Simulation summary

rhombohedral HfMgO$_3$ (R3c) was studied in DFT-HSE06, where its mean atomic volume equals 11.4 Å³ per atom.
Within DFT-HSE06, RbAuBr3 (C2/m) is found to have a calculated bandgap energy of 0.76 eV.
Within DFT-PBE, chalcopyrite InLiSe$_2$ is found to have a volumetric mass density of 4.29 g cm⁻³ and a cohesive energy of the solid of 3.17 eV atom⁻¹. In the lab, InLiSe2 (orthorhombic, Pna21) shows a density of 4.47 g/cm³.
Within DFT-PBE, rhombohedral TiCl$_3$ (R32) is found to have a mean atomic volume of 24.0 Å³ per atom. Measurements on TiCl3 (R-3) find a volume of 24.04 Å³/atom (diffraction).
Within DFT-HSE06, orthorhombic NbCsB$_2$O$_6$ (Pmn2$_1$) is found to have a calculated bandgap energy of 4.74 eV.
rhombohedral Yb$_2$AsS (R$\bar{3}$m) was studied in DFT-r2SCAN, where its mean atomic volume equals 23.2 Å³ per atom.
Within r2SCAN+rVV10, SbI3 (Pnma) is found to have a total magnetic moment per atom of 0.00 Bohr magnetons per atom.
Within DFT-r2SCAN, tetragonal Ca$_2$KN$_6$ (I4/mmm) is found to have a formation energy of -0.41 eV atom⁻¹.
MgCu4Sn (F-43m) was studied in DFT-PBE, where its mean atomic volume equals 14.8 Å³ per atom.
monoclinic TiHF$_4$ (C2/m) was studied in DFT-r2SCAN, where its total magnetic moment per atom equals 0.17 Bohr magnetons per atom.
cubic FeLu$_4$C$_3$ (Pm$\bar{3}$m) was studied in DFT-r2SCAN, where its formation energy equals 0.18 eV atom⁻¹.
orthorhombic RhZrGe (Pnma) was studied in DFT-r2SCAN, where its formation energy equals -1.00 eV atom⁻¹.